Calculated properties

## AlB2-type VB2, -3% biaxial strain in the (0001) plane
BLYP results
calculated energy band gap: 0.0 eV
experiment: unstrained VB2 (P6/mmm): band gap 0 eV (a metal, no gap)

## Ru2N in R-3m, +1.8% shear strain between [0001] and [1-100]
PBE results
calculated energy band gap: 0.0 eV

## TaLi7O6 in R3, -1.5% uniaxial strain along [1-100]
HSE06@PBE results
calculated energy band gap: 6.4 eV

## AlBAs2, sheet
LDA results
calculated energy band gap: 1.4 eV

## TlBPAs in R3m, on the lattice of InBPAs
r2SCAN results
calculated energy band gap: 0.0 eV

## zinc-blende InP, +1% uniaxial strain along [111]
GW (G0W0@PBE) results
calculated energy band gap: 1.2 eV
experiment: unstrained InP (F-43m): band gap 1.35 eV (300 K)

## pyrochlore Hf2Y2O7
PBEsol results
calculated energy band gap: 3.2 eV

## Se in P3121
WC results
calculated energy band gap: 0.4 eV
experiment: band gap 1.8 eV (grey (trigonal))

## 2H-Si
B3PW91 results
calculated energy band gap: 1.6 eV
experiment: band gap 1.2 eV (4-layer polytype, optical transmission)

## CuGaO2 in P3m1
HSE06 results
calculated energy band gap: 0.0 eV
experiment: CuGaO2 (Pna21): band gap 1.47 eV (powder, diffuse reflectance absorption edge)

## MoSnS3Se in P3m1, at 3 GPa
B3LYP results
calculated energy band gap: 0.0 eV

## Au3In in Pm-3m
PBEsol+SOC results
calculated energy band gap: 0.0 eV

## GaInCu2O4 in P-3m1
GW (G0W0@PBE) results
calculated energy band gap: 1.6 eV

## W4Se3Te5 in P3m1, -0.8% biaxial strain in the (0001) plane
HSE06@PBE results
calculated energy band gap: 1.1 eV

## Nb4Ta2C3N3 in P3m1
LDA results
calculated energy band gap: 0.0 eV

## Te3O4 in Pmmm, at 8 GPa
r²SCAN+D3(BJ)-ATM results
remark: doubtful: the gap is so narrow that the bands may be crossed or inverted
calculated energy band gap: 0.1 eV

## AlIn2P2As in Imm2
PBE results
calculated energy band gap: 1.1 eV

## BiNaCl4, sheet, +4% biaxial strain in its plane
HSE06@PBE results
calculated energy band gap: 3.6 eV

## HfNF in F-43m, -3.6% uniaxial strain along [111]
GW (G0W0@LDA) results
remark: doubtful: the step to a band edge, which was taken from another method's bands, may not hold here
calculated energy band gap: 5.5 eV

## CoFeSi4 in Fd-3m
PBE results
calculated energy band gap: 0.0 eV

## cubic TiSrO3, +3% biaxial strain in the (001) plane, other dimensions held
HSE06 results
calculated energy band gap: 3.1 eV
experiment: unstrained TiSrO3 (Pm-3m): band gap 3.2 eV (298 K)

## TiO2 in C2/c
r²SCANh results
calculated energy band gap: 5.0 eV
experiment: TiO2 (phase not stated): band gap 3.2 eV

## GeSi3 in P3m1
r2SCAN results
calculated energy band gap: 0.6 eV

## Zr3O in R-3c
AM05 results
calculated energy band gap: 0.0 eV

## AlGaN2 in P3m1
PBEsol results
calculated energy band gap: 2.6 eV

## Cr3Te4 in C2/m, spins ferromagnetic
r2SCAN results
calculated energy band gap: 0.0 eV

## SnPbSe2Te, sheet
HSE06 results
calculated energy band gap: 0.0 eV

## cubic perovskite AlLaO3, -2.4% biaxial strain in the (111) plane
HSE06@PBE results
calculated energy band gap: 5.2 eV
experiment: unstrained AlLaO3 (perovskite, R-3c): band gap 5.6 eV

## TiSi3O8 in Pmm2
r2SCAN results
calculated energy band gap: 2.1 eV

## Sn2SeTe in R-3m, at 1.5 GPa
r2SCAN results
calculated energy band gap: 0.0 eV

## In3GaSe3S in P3m1, -4.5% biaxial strain in the (0001) plane
r²SCAN+D4 results
calculated energy band gap: 1.7 eV

## RuSi in P213, on the lattice of FeSi
HSE06 results
remark: doubtful: the step to a band edge, which was taken from another method's bands, may not hold here
calculated energy band gap: 0.4 eV